Calculated properties

Task: estimate the revPBE result for WMoO6 (Amm2) (-1% biaxial strain in the (001) plane).
Answer: average volume per atom 14.7 Å3/atom

In the lab, unstrained TiSe (P63/mmc) shows a volume of 17.06 Å³/atom (diffraction).
Task: estimate the r2SCAN+rVV10 result for TiSe (P63/mmc) (-2.4% biaxial strain in the (0001) plane).
Answer: average volume per atom 16.4 Å3/atom